PBEsol+DMFT at 600 K, paramagnetic run on Ca2CrSbO6 in P21/c, double counting: following, kelvin: 600 finished: largest long-lived local moment of the paramagnet along a single axis from dynamical mean-field theory = 2.9 μ_B, largest equal-time local moment along one axis in DMFT = 3.07 μ_B
HSE06 run on Ra4SrUO8 in P1 finished: calculated band gap Eg = 3.41 eV
PBEsol+DMFT at 600 K, paramagnetic run on LiFeO2 in C2/c, double counting: following, kelvin: 600 finished: gap in the paramagnetic DMFT spectral function = 3.5 eV, largest long-lived local moment of the paramagnet along a single axis from dynamical mean-field theory = 4.7 μ_B, largest equal-time local moment along one axis in DMFT = 4.73 μ_B
r²SCAN run on KMnBi in P4/nmm finished: heat of formation = -0.41 eV atom⁻¹
r²SCAN run on Rb2KMoF6 in Fm-3m finished: cell volume per atom = 18.6 Å^3/atom; vs lab value: volume 17.69 Å³/atom (diffraction)
HSE06 run on YI9 in R-3c finished: calculated lowest direct bandgap = 2.31 eV
PBE run on Er2Mg3 in I4/mmm, no spin (remark: 4f levels left out) finished: calculated band gap Eg = 0.00 eV
r2SCAN+rVV10 run on ordered CsI0.75Cl0.25 in P4/mmm finished: cell volume per atom = 43.6 Å^3/atom
r2SCAN+D4 run on CuTe2Cl in P21/c finished: energy per unit area required to peel a layer from the bulk = 18.6 meV Å⁻²
PBE run on antifluorite K2Te finished: crystal density = 2.45 g/cm3, cohesive energy = 2.42 eV atom⁻¹; vs lab value: density 2.52 g/cm³ (fluorite, pycnometric), cohesive energy 2.52 eV per atom (heats of formation)
PBE run on Cd2AuGaO4 in P-3m1 finished: crystal density = 8.31 g/cm3, signed distance to the hull of all other phases (positive above) = 207 meV/atom, cohesive energy = 3.36 eV atom⁻¹, Fermi-level density of states = 0.224 per eV per atom
HSE06 run on Eu2HfO4 in P21/c finished: Heyd–Scuseria–Ernzerhof (HSE06) energy gap Eg = 2.04 eV
r²SCAN run on Na2Fe5O9 in P-3m1 finished: magnetic moment per atom = 0.00 μB per atom
PBE run on UOTe in P4/nmm finished: magnetic moment per atom = 0.67 μB per atom
r²SCAN run on Ba4Cd3O4S3 in R3m finished: cell volume per atom = 24.2 Å^3/atom
HSE06 run on Li2BaAs2 in I4/mmm finished: calculated band gap Eg = 0.61 eV